First-principles data

## ordered Ge$_{0.5}$Si$_{3}$Sn$_{0.5}$C$_{3}$ (#160), under uniaxial strain of -2% in the [11$\bar{2}$0] direction
MACE-MPA-0 (machine-learned potential) results
strain energy: 3.791 meV atom⁻¹
stress along the uniaxial loading direction (positive for tension): -4.956 GPa

## In$_{6}$PAs$_{2}$Sb$_{3}$ (#6)
DFT (PBEsol) results
enthalpy of formation: -0.1 eV/atom

## YNb (#8), under uniaxial strain of -1% in the [100] direction
MACE-MPA-0 (machine-learned potential) results
remark: doubtful: it relaxed to a cell whose proportions differ from the given one's by over 8%
strain energy: 0.413 meV atom⁻¹
stress along the uniaxial loading direction (positive for tension): -0.563 GPa

## ordered W$_{0.5}$Mo$_{0.5}$O$_{3}$ (#74)
PBE0@PBE results
calculated bandgap: 2.4 eV

## SiP (silicon phosphide), atomically thin sheet
DFT (PBEsol) results
mean NN distance: 2.263 Å
thickness d from the bottommost to the topmost atom: 4.731 Å
lattice constant a: 3.538 Å
cell length b: 20.25 Å
average distance from the Si site to its 4 nearest neighbors: 2.289 Å

## B1 neodymium monosulfide, +1% (001) biaxial strain
PET-OMat-S (machine-learned potential) results
average volume per atom: 24 Å^3/atom
experiment: unstrained NdS (Fm-3m): volume = 23.16 Å³/atom (diffraction)

## ordered Hf$_{0.5}$Zr$_{0.5}$TaSi$_{2}$ (#25), -2% (001) biaxial strain
r2SCAN meta-GGA results
average volume per atom: 17 Å^3/atom

## anatase (titanium dioxide)
DFT (PBE) results
average volume per atom: 12 Å^3/atom
experiment: volume = 11.17 Å³/atom (diffraction)

## LaTaSe$_{4}$ (#36)
r2SCAN meta-GGA results
remark: doubtful
directional harmonic mean hole mass ⟨1/m$_{h}$*⟩⁻¹: 0.842 m_0

## CeLaTe$_{6}$, atomically thin sheet, ε$_{biax}$ = -0.5% in plane
DFT (PBEsol) results
strain energy: 0.871 meV atom⁻¹
mean normal membrane stress (tension positive): -1.056 N/m

## NbGe$_{2}$ (niobium digermanide) (#139), starting from the Immm structure
PET-OMAD-S (machine-learned potential) results
E − E(Fddd): 81.72 meV atom⁻¹

## Ga4AlP4As (Imm2), -1.6% biaxial strain in the (001) plane
GFN1-xTB (tight binding) results
strain energy: 3.769 meV atom⁻¹
mean in-plane stress (negative in compression): -1.724 GPa